DFT results

Q: What does vdW-DF2 give for hexagonal Pb3Zr5 (P63/mcm)?
A: The V/N is 25.5 Å³/atom.
As measured, Pb3Zr5 (P63/mcm) has a volume of 23.04 Å³/atom (diffraction).

Task: estimate the AM05 result for tetragonal Ga5Ba4LiSe12 (P-421c).
Answer: cell length a 13.668 Å and unit-cell parameter c 6.505 Å
Experiment gives it a = 13.591, c = 6.515 Å (93 K, diffraction).

Task: estimate the SCAN result for Li2B4O7 (I41cd).
Answer: calculated E_g^dir 6.64 eV
In experiments on Li2B4O7 (I41cd), the optical gap is 7.3 eV (absorption edge).

Q: What does PBE+D3 give for tetragonal Zn3P2S8 (P-4n2)?
A: The cell length a is 7.704 Å and the unit-cell parameter c is 9.100 Å.
As measured, it has a = 7.823, c = 9.053 Å (diffraction).

Q: What does RPBE give for Ba6SbB3S12 (P21/c) (remark: it relaxed far from the starting structure)?
A: The cell length a is 13.369 Å, the b-axis length is 21.617 Å, the unit-cell parameter c is 8.819 Å and the unit cell parameter beta is 102.77 °.

Q: What does B3LYP give for orthorhombic Sb2Se3?
A: The cell length a is 14.204 Å, the b-axis length is 4.051 Å and the unit-cell parameter c is 12.209 Å.
In experiments on it, a = 11.77, b = 3.962, c = 11.62 Å (diffraction, on the paper's own axes).

Task: estimate the optB86b-vdW result for tetragonal Mn2BaP2 (I4/mmm).
Answer: elastic tensor component C33 123 GPa, elastic tensor component C44 55.1 GPa and elastic tensor component C66 83.5 GPa

Q: What does DFT (r2SCAN) give for Ca2ZnSi2O7 (P-421m)?
A: The optical permittivity ε_opt is 2.87.

Q: What does revPBE give for wulfenite (MoPbO4)?
A: The calculated E_g^dir is 3.06 eV.

Task: estimate the optB88-vdW result for monoclinic In4P6S18 (P21/c).
Answer: V/N 22.9 Å³/atom
Experimentally, it has a volume of 22.39 Å³/atom (diffraction).

Q: What does r2SCAN+D3 give for orthorhombic HgBaS2 (Pmc21)?
A: The calculated E_g^dir is 1.52 eV.

Task: estimate the vdW-DF2 result for perite (BiPbO2Cl).
Answer: enthalpy of formation -1.51 eV/atom

Q: What does vdW-DF3-opt2 give for HoB2 (P6/mmm)?
A: The enthalpy of formation is -0.66 eV/atom.

Task: estimate the AM05 result for Heusler Co2MnSi (Fm-3m).
Answer: net magnetic moment μ 1.25 Bohr magnetons per atom
Experiment gives it a saturation moment per atom of 1.27 μB (ground state).

Task: estimate the vdW-DF2 result for trigonal Na2SO3 (P-3).
Answer: cell length a 5.536 Å and unit-cell parameter c 6.179 Å
Measurements on Na2SO3 (P-3) find a = 5.441, c = 6.133 Å.

Q: What does revPBE+D3 give for pyrite-type MnTe2 (remark: D3 may have made this false)?
A: The calculated band gap is 0.00 eV.

Task: estimate the BLYP result for NaCl-type SrSe.
Answer: maximum Gamma-point phonon wavenumber with the LO-TO correction 188 cm⁻¹ and zone-centre longitudinal optic mode frequency 188 cm⁻¹
When SrSe (Fm-3m) is measured, the zone-centre LO phonon is 201 cm⁻¹.

Q: What does r2SCAN+U give for CoF2 (P42/mnm)?
A: The bulk modulus K is 116 GPa.
Measurements on CoF2 (P42/mnm) find a bulk modulus of 108.7 GPa.

Q: What does PBE+U give for CaTi2O4-type Cr2MgO4 (remark: in its own antiferromagnetic order)?
A: The net magnetic moment μ is 0.00 Bohr magnetons per atom.

Q: What does PBE+U give for rutile MnF2 (P42/mnm)?
A: The bulk modulus K is 79 GPa.
As measured, it has a bulk modulus of 86 GPa.

Q: What does PBE+D3 give for Heusler GaHfNi2?
A: The cell length a is 6.023 Å.
In the lab, it shows a = 6.045 Å (diffraction).

Q: What does DFT (PBEsol) give for B2 YRh (Pm-3m)?
A: The V/N is 19.4 Å³/atom.
As measured, it has a volume of 19.77 Å³/atom (diffraction).

Q: What does vdW-DF2, under hydrostatic pressure give for geikielite (TiMgO3) (R-3)?
A: The bulk modulus K is 151 GPa.
Experiment gives it a bulk modulus of 161 GPa (single crystal, high-pressure single-crystal X-ray diffraction).

Task: estimate the B3LYP result for rhombohedral NiS.
Answer: spin moment at the Ni site 1.15 μB
Experiment gives NiS (hexagonal, P63/mmc) an ordered moment of 1.7 μB (for Ni, neutron diffraction).

Q: What does r2SCAN+U give for yttrium iron garnet (Fe5Y3O12)?
A: The enthalpy of formation is -2.58 eV/atom.
When Fe5Y3O12 (Ia-3d) is measured, the formation enthalpy is -4980 kJ/mol (cubic garnet, powder, 298 K, oxide melt drop solution calorimetry).

Task: estimate the hybrid DFT (HSE06) result for tetragonal NiMn (P4/mmm).
Answer: V/N 13.0 Å³/atom
In the lab, it shows a volume of 11.89 Å³/atom (diffraction).

Q: What does HSE06+D3 give for orthorhombic Pb2V3O18Se5 (Pnma)?
A: The V/N is 14.3 Å³/atom.
As measured, Pb2V3O18Se5 (Pnma) has a volume of 14.74 Å³/atom (293 K, diffraction).

Q: What does r2SCANh give for trigonal ZrSeS (P3m1)?
A: The cell length a is 3.746 Å and the unit-cell parameter c is 6.270 Å.

Task: estimate the r2SCAN+rVV10 result for monoclinic MnSiO3 (P21/c).
Answer: spin moment at the Mn site 4.17 μB

Task: estimate the vdW-DF2 result for SrMn2As2 (P-3m1).
Answer: calculated E_g^dir 0.73 eV

Q: What does LDA, Reuss's bound, as under hydrostatic pressure give for orthorhombic KCN (Pmmn)?
A: The bulk modulus K is 21 GPa.
Experimentally, KCN (NaCl type, Fm-3m) has a bulk modulus of 14.3 GPa.

Task: estimate the hybrid DFT (HSE06) result for β-Ga2O3 (C2/m).
Answer: calculated E_g^dir 4.12 eV
In the lab, Ga2O3 (C2/m) shows a smallest direct gap of 4.76 eV (β, monoclinic).